Calculated properties

Pt2In3Ga (P-4m2, no. 115), at p = 1.5 GPa
functional: GGA-PBE
cell volume per atom: 21.1 Å3/atom

SnSi3O8 (C2, no. 5), under biaxial strain of -3.6% in the (001) plane
functional: GGA-PBEsol
cell volume per atom: 14.6 Å3/atom

SrCaO2 (R-3m)
functional: DFT-LDA
cell volume per atom: 14.7 Å3/atom

Fe2CoPt5 (P4/mmm, no. 123)
functional: GGA-PBEsol
cell volume per atom: 13.8 Å3/atom

BaSrHfZrO6 (F-43m, no. 216)
functional: SevenNet-l3i5 (machine-learned potential)
cell volume per atom: 14.8 Å3/atom

tiemannite (mercury selenide)
functional: r²SCAN
cell volume per atom: 29.6 Å3/atom
experiment: volume 28.07 Å³/atom (diffraction)

VZn2Ge (P4/mmm, no. 123)
functional: GGA-PBEsol
cell volume per atom: 13.8 Å3/atom

Mg2CdZnO4 (Pm, no. 6)
functional: MACE-MPA-0 (machine-learned potential)
cell volume per atom: 13.3 Å3/atom

B3V3N8 (P-6, no. 174), ε_[1-100] = -1.5%, uniaxial
functional: PET-MAD-S 1.6 (machine-learned potential)
cell volume per atom: 9.6 Å3/atom

Al3GaAs4 (P-43m, no. 215)
functional: GGA-PBE
cell volume per atom: 23.7 Å3/atom

W3HfS8 (P-6m2, no. 187)
functional: GFN1-xTB (tight binding)
cell volume per atom: 18.1 Å3/atom

PbSi3CGe3 (R3m, no. 160), at p = 1.5 GPa
functional: GFN1-xTB (tight binding)
cell volume per atom: 20.9 Å3/atom

HgZnSe2 (P3m1, no. 156)
functional: GGA-PBE
cell volume per atom: 27.0 Å3/atom

Sr6Ru2MnO12 (C2/m, no. 12)
functional: PBE+U
cell volume per atom: 14.2 Å3/atom

TbGdOs2Sn4 (Immm, no. 71)
functional: PBE+U
cell volume per atom: 23.7 Å3/atom

Y2WN2O2 (P-6m2, no. 187), at p = 2.5 GPa
functional: r²SCAN
cell volume per atom: 13.4 Å3/atom